ScBi2Se4Cl in C2/m; PBEsol; mean atomic volume: 24.9 Å^3/atom
La2O3 (lanthanum sesquioxide) in Pnma; r2SCAN; mean atomic volume: 15.8 Å^3/atom; vs experiment: La2O3 (Ia-3): volume 18.62 Å³/atom (diffraction)
tantalum niobium oxide TaNb7O12 in R3; r2SCAN; mean atomic volume: 13.7 Å^3/atom
Ir21AlCd2 intermetallic in Immm; r2SCAN; mean atomic volume: 14.5 Å^3/atom
magnesium scandium nitride MgSc2N in P63/mmc; PBEsol; mean atomic volume: 17.4 Å^3/atom
MnFe5Sn2 intermetallic in Amm2; PET-OMat-S (machine-learned potential); mean atomic volume: 14.0 Å^3/atom
cobalt nickel telluride CoNi2Te2 in Ibam; r2SCAN; mean atomic volume: 16.2 Å^3/atom
hafnium cobalt silicide HfCoSi in Pnma; PBEsol; mean atomic volume: 14.0 Å^3/atom
Hg3ZnSeTe3 in Pmm2; r2SCAN; mean atomic volume: 32.1 Å^3/atom
Pb7Se6Te in C2/m; r2SCAN; mean atomic volume: 30.3 Å^3/atom
PbN3Br in P21/m; HSE06; mean atomic volume: 18.7 Å^3/atom
CsTiO6I in C2; PBEsol; mean atomic volume: 17.3 Å^3/atom
Pd3NiGe4 in Pm; PET-OMat-S (machine-learned potential); mean atomic volume: 15.9 Å^3/atom
ZrTiN in C2/m; r2SCAN; mean atomic volume: 14.4 Å^3/atom
scandium vanadium oxide ScVO3 in R-3; PET-OMat-S (machine-learned potential); mean atomic volume: 11.3 Å^3/atom
TiFePt2 in I4/mmm; r2SCAN; mean atomic volume: 14.4 Å^3/atom